{"formula": "L12 Pd3Pt", "case": "in the Pd3Fe lattice", "xc": "PBE", "mean density of states in a window of roughly ±0.2 eV centred on EF [states/eV per atom]": 1.884, "Fermi-surface average of vF [10⁵ m/s]": 2.788}
{"formula": "HfV3Mn12", "sg": "Pmm2", "xc": "PBE", "formation energy [eV/atom]": 0.10}
{"formula": "monoclinic ordered In0.4Ga0.2Al0.4N", "sg": "Cm, no. 8", "xc": "PBE", "average N-site bond length (4 nearest neighbors) [Å]": 2.033}
{"formula": "monoclinic Au3InBi", "sg": "P2/m, no. 10", "xc": "SevenNet-l3i5 (machine-learned potential)", "formation energy [eV/atom]": -0.09}
{"formula": "orthorhombic ordered Zn0.5Cd0.5Se0.5Te0.5", "sg": "Pmm2, no. 25", "case": "-1% uniaxial strain parallel to [010]", "xc": "PBE+D3(BJ)", "hole eff. mass (directional harmonic avg.) [m_e]": 0.177}
{"formula": "rhombohedral Ca2P", "sg": "R-3m, no. 166", "xc": "vdW-DF-cx", "mean density of states in a window of roughly ±0.2 eV centred on EF [states/eV per atom]": 0.599, "Fermi-surface average of vF [10⁵ m/s]": 3.164}
{"formula": "monoclinic Ti4HCl", "sg": "P2/m, no. 10", "xc": "PET-OMat-S (machine-learned potential)", "isotropic shear modulus μ (Hill approximation) [GPa]": 39.97, "Young's modulus (Voigt–Reuss–Hill average) [GPa]": 106.2}
{"formula": "hexagonal GaI3O9", "sg": "P63, no. 173", "xc": "r2SCAN", "V/N [Å³/atom]": 14.7, "experimental value": "volume 14.56 Å³/atom (290 K, diffraction)"}
{"formula": "hexagonal RuCu", "sg": "P-6m2, no. 187", "xc": "PBE", "V/N [Å³/atom]": 13.1}
{"formula": "rhombohedral ordered In0.5Ga0.5P", "sg": "R3m, no. 160", "case": "biaxial ε∥ = -2%, (0001) plane", "xc": "PBE", "hole eff. mass (directional harmonic avg.) [m_e]": 0.181, "elastic strain energy [meV per atom]": 9.076, "avg. in-plane stress (+ = tension) [GPa]": -3.093}
{"formula": "rhombohedral Zn3Ga2O6", "sg": "R3m, no. 160", "case": "under +4.5% shear between [11-20] and [1-100]", "xc": "PBE", "hole eff. mass (directional harmonic avg.) [m_e]": 0.942, "elastic strain energy [meV per atom]": 2.858, "shear stress component [GPa]": 1.735}
{"formula": "GaAlNAs", "sg": "P3m1", "xc": "PBEsol", "V/N [Å³/atom]": 16.6}
{"formula": "orthorhombic Ba2SI2", "sg": "Ibam, no. 72", "xc": "optB86b-vdW", "remark": "doubtful", "hole eff. mass (directional harmonic avg.) [m_e]": 2.671}
{"formula": "W3MoS8", "sg": "Imm2", "case": "+0.8% biaxial strain in the (010) plane", "xc": "PBE+D3(BJ)", "V/N [Å³/atom]": 17.6}
{"formula": "ScZnInO4", "sg": "R3m", "xc": "PBE", "V/N [Å³/atom]": 13.1}
{"formula": "InNbC2", "sg": "P63mc", "case": "+2.4% biaxial strain in the (11-20) plane, other dimensions held", "xc": "PET-OMat-S (machine-learned potential)", "elastic strain energy [meV per atom]": 15.87, "avg. in-plane stress (+ = tension) [GPa]": 6.411}